| Compound | Symmetry | Theory | E_form [eV/atom] | measured |
|---|---|---|---|---|
| trigonal LaPa2O6 | P-3m1 | hybrid DFT (HSE06) | -3.81 | - |
| tetragonal Ce2MgCu2 | P4/mbm | DFT (r2SCAN) | -0.12 | - |
| rhombohedral K4CaI6 | R-3c | r2SCAN+rVV10 | -1.73 | - |
| tetragonal LiSn3 | I4/mmm | r2SCAN+rVV10 | -0.07 | - |
| hexagonal Eu3In | P63/mmc | r2SCAN+rVV10 | -0.36 | - |
| triclinic Mg8Cd8O15S | P1 | r2SCANh | -1.96 | - |
| Sr10O(PO4)6 | P3 | hybrid DFT (HSE06) | -3.00 | - |
| hexagonal GdNi5 | P6/mmm | DFT (r2SCAN) | -0.27 | formation enthalpy -165 kJ/mol (powder, direct synthesis calorimetry) |
| orthorhombic lithium metahafnate | Cmmm | hybrid DFT (HSE06) | -2.88 | Li2HfO3 (monoclinic, C2/c): formation enthalpy -1774 kJ/mol (298 K) |
| triclinic Ba5La3Ga4O16 | P1 | r2SCAN+rVV10 | -2.90 | - |
| C15 TiCr2 | - | DFT-PBEsol | -0.11 | - |
| hexagonal Hf5Si3 | P63/mcm | r2SCAN+rVV10 | -0.81 | formation enthalpy -133.5 kcal/mol (298 K) |
| monoclinic HfTeSe | P21/m | r2SCAN+rVV10 | -1.25 | - |
| tetragonal Ba2OTe | P4/nmm | DFT (r2SCAN) | -2.49 | - |
| monoclinic MnGe2Se4 | Cm | r2SCAN+rVV10 | -0.41 | - |
| monoclinic CoRu3Ga | Cm | DFT (r2SCAN) | 0.06 | - |